Within HSEsol, HfTe (11-20) (#187) (film thickness 9.2 Å) is found to have a calculated band gap of 0.00 eV. Within HSE06 hybrid DFT, Al4GaP3As2 (Cm) is found to have a calculated band gap of 1.89 eV. PbLiCsSe2 (001) (#12) (film thickness 9.8 Å) was studied in HSE03+SOC, where its calculated band gap equals 1.79 eV. Within r2SCAN meta-GGA, CrUO4 (#14) is found to have a calculated band gap of 1.19 eV. α-Ga2O3 (R-3c) was studied in HSE06 hybrid DFT, where its calculated band gap equals 4.55 eV. As measured, Ga2O3 (R-3c) has a band gap of 5.1 eV (α, corundum). AlRuCaBaO6 (#216) was studied in HSE06 hybrid DFT (remark: not the ground state), where its calculated band gap equals 1.83 eV. The (010) surface of BeHg5Te6 (Cm) (6.7 Å film) was studied in HSE06 hybrid DFT, where its calculated band gap equals 1.71 eV. Within DFT-LDA, CdScAlMg (#139) is found to have a calculated band gap of 0.00 eV. Within DFT (PBEsol), Pb3Ba (0001) (#166) (film thickness 14.3 Å) is found to have a calculated band gap of 0.00 eV. When bulk Pb3Ba (R-3m) is measured, the band gap is 0 eV (a metal, no gap). Within vdW-DF3-opt1, a slab cut parallel to the (100) plane of Cu4Mg2Ca (about 8 Å thick, orientation given in the ordered crystal's axes, with gold in place of the outermost copper) is found to have a calculated band gap of 0.00 eV. Within HISS, the (10-10) surface of Sc2HfZn6 (P6/mmm) (12.9 Å film) is found to have a calculated band gap of 0.00 eV. Sc3SeTeS (#15) was studied in HSE06 hybrid DFT, where its calculated band gap equals 0.00 eV. Within MS0, Ir3Hf2Mg (101) (#123) (film thickness 12.0 Å) is found to have a calculated band gap of 0.00 eV. Within HISS, Mg2ZnS2Se (Cmc21) is found to have a calculated band gap of 4.28 eV. Within HSEsol, LiSeAsS (010) (#8) (film thickness 5.3 Å) is found to have a calculated band gap of 1.71 eV. In3P2Sb (110) (#36) (film thickness 4.2 Å) was studied in GW (G0W0 from r2SCAN), where its calculated band gap equals 3.26 eV. Pt2Nb (110) (#71) (film thickness 11.4 Å) was studied in HISS, where its calculated band gap equals 0.00 eV. Within DFT-LDA, SrSbH (#1) is found to have a calculated band gap of 0.00 eV. The (110) surface of Hf3MnIr2 (P4/mmm) (6.9 Å film) was studied in HSE06 hybrid DFT, where its calculated band gap equals 0.00 eV. Within DFT (PBEsol), antifluorite Mg2C (111) (film thickness 18.8 Å) is found to have a calculated band gap of 0.87 eV. Fe4PdPt4 (I4/mmm) was studied in HISS, where its calculated band gap equals 0.00 eV. MoKPO5Cl (#129) was studied in HISS, where its calculated band gap equals 3.62 eV. Fe3Ta2La (110) (#123) (film thickness 4.3 Å) was studied in HISS, where its calculated band gap equals 0.00 eV. Within HSE06 hybrid DFT, the (100) surface of HfNiGe (Pnma) (12.9 Å film) is found to have a calculated band gap of 0.00 eV. Within DFT (PBEsol), Ge2Si (#10) is found to have a calculated band gap of 0.38 eV. Co3MoSi5 (11-20) (#156) (film thickness 3.8 Å) was studied in r2SCAN+rVV10, where its calculated band gap equals 0.00 eV. Within HSE06+D3, SnAl2I6 (#146) is found to have a calculated band gap of 2.79 eV. Within HISS, Co4MgGe6 (001) (#121) (film thickness 12.9 Å) is found to have a calculated band gap of 0.00 eV. Within DFT (PBEsol), SrCaZnP2 (Cmc21) is found to have a calculated band gap of 0.74 eV. Within HSE12, Bi2ZnSr6 (#189) is found to have a calculated band gap of 0.00 eV. Within HSE06 hybrid DFT, the (100) surface of Rb4IrO4 (I4/m) (4.1 Å film) (remark: not the ground state) is found to have a calculated band gap of 1.00 eV. Within r2SCAN meta-GGA, AlAu2 (001) (#141) (film thickness 22.8 Å) is found to have a calculated band gap of 0.00 eV. Measurements on bulk AlAu2 (phase not stated) find a band gap of 0 eV (metallic, no gap).